Computed values

[LDA] SnZrO3 in Pm-3m: calculated energy gap = 1.69 eV
[LDA] SnIn₃Ag₃Sb in Pm, monoclinic, -2.4% biaxial strain in the (010) plane: calculated energy gap = 0.00 eV
[HSE06@PBE] ZnMgO₂ in Cm, monoclinic, at 4 GPa: calculated energy gap = 3.83 eV [experiment: Mg0.5Zn0.5O (alloy): band gap 4.5 eV (film, metastable solid solution)]
[HSE06] Al₂GaInO₆ in Cm, monoclinic, -3% biaxial strain in the (010) plane: calculated energy gap = 4.94 eV
[PBE] ScIn₃O₆ in R3, rhombohedral: calculated energy gap = 2.02 eV
[PBEsol] Hg₄As in R3̄m, rhombohedral: calculated energy gap = 0.00 eV
[HSE06@PBE] Ga₃In₅Se₈ in P3m1, trigonal, +2.4% shear strain between [0001] and [1-100]: calculated energy gap = 1.01 eV
[PW91] Hf2Ni3Si4 in Cmce, +1% biaxial strain in the (001) plane: calculated energy gap = 0.00 eV
[r²SCAN] Pb2ScNbO6 in Pmm2: calculated energy gap = 2.72 eV [experiment: Pb2ScNbO6 (alloy, Pm-3m): band gap 3.2 eV (optical absorption edge)]
[PBE0@PBE] TaNaS₃ in C2/m, monoclinic, at 2 GPa: calculated energy gap = 2.52 eV
[PBE+D3(BJ)] ZnCdTe₂ in P4̄m2, tetragonal: calculated energy gap = 0.91 eV
[PBE+U] cubic SrTiO3 in Pm-3m: calculated energy gap = 2.19 eV [experiment: band gap 3.2 eV (298 K)]
[HSE06@PBE] 2H-WSSe in P6₃mc, hexagonal, +1% biaxial strain in the (0001) plane: calculated energy gap = 1.34 eV [experiment: WSSe (P3m1): optical gap 1.9 eV (film, 1 layer, 0 K, photoluminescence)]
[HSE06@PBE] Al₄Zn₃Mg₃N₈ in C2, monoclinic: calculated energy gap = 3.19 eV
[PBE] β-Li₃PO₄, at 3 GPa: calculated energy gap = 6.36 eV [experiment: Li3PO4 (γ, Pnma) at ambient pressure: band gap 8.0 eV (single crystal)]
[PBE+D3(BJ)] SnAgNa₂ in P6₃/mmc, hexagonal, +1.5% uniaxial strain along [0001] (remark: doubtful: the cell isn't fully relaxed): calculated energy gap = 0.00 eV